- cubic LuAu5 (F-43m): r2SCAN Voigt-Reuss-Hill Poisson ratio ν_VRH 0.413, speed of sound (longitudinal, polycrystalline) 3.188 km s⁻¹, isotropic aggregate VS 1.227 km s⁻¹, elastic-constant Debye temperature TD 154.9 K
- rocksalt rubidium iodide (Fm-3m): r2SCAN Voigt-Reuss-Hill Poisson ratio ν_VRH 0.286, speed of sound (longitudinal, polycrystalline) 2.300 km s⁻¹, isotropic aggregate VS 1.260 km s⁻¹, elastic-constant Debye temperature TD 113.0 K; vs lab value: Poisson's ratio = 0.304 (NaCl structure, polycrystal, 298 K, Voigt-Reuss-Hill average of single-crystal constants, from single-crystal elastic constants), longitudinal speed of sound = 2.24 km/s (B1, polycrystal), transverse speed of sound = 1.2 km/s (at 298 K), Debye temperature = 115 K (NaCl type)
- orthorhombic Mo2PtNi (Pmm2): PBEsol Voigt-Reuss-Hill Poisson ratio ν_VRH 0.305, speed of sound (longitudinal, polycrystalline) 5.836 km s⁻¹, isotropic aggregate VS 3.089 km s⁻¹, elastic-constant Debye temperature TD 427.3 K
- CaAlNi4 (F-43m): PBEsol Voigt-Reuss-Hill Poisson ratio ν_VRH 0.334, speed of sound (longitudinal, polycrystalline) 5.746 km s⁻¹, isotropic aggregate VS 2.866 km s⁻¹, elastic-constant Debye temperature TD 405.3 K
- cubic dititanium carbide (Ti2C) (Fd-3m): PBEsol Voigt-Reuss-Hill Poisson ratio ν_VRH 0.261, speed of sound (longitudinal, polycrystalline) 7.567 km s⁻¹, isotropic aggregate VS 4.306 km s⁻¹, elastic-constant Debye temperature TD 605.7 K
- cubic perovskite BaSiO3 (Pm-3m): optPBE-vdW Voigt-Reuss-Hill Poisson ratio ν_VRH 0.220, speed of sound (longitudinal, polycrystalline) 7.372 km s⁻¹, isotropic aggregate VS 4.417 km s⁻¹, elastic-constant Debye temperature TD 649.6 K
- SrGeBr6 (Fm-3m): BEEF-vdW Voigt-Reuss-Hill Poisson ratio ν_VRH 0.358
- trigonal Sc3MnPb2 (P-3m1): r2SCAN Voigt-Reuss-Hill Poisson ratio ν_VRH 0.360, speed of sound (longitudinal, polycrystalline) 3.611 km s⁻¹, isotropic aggregate VS 1.687 km s⁻¹, elastic-constant Debye temperature TD 200.7 K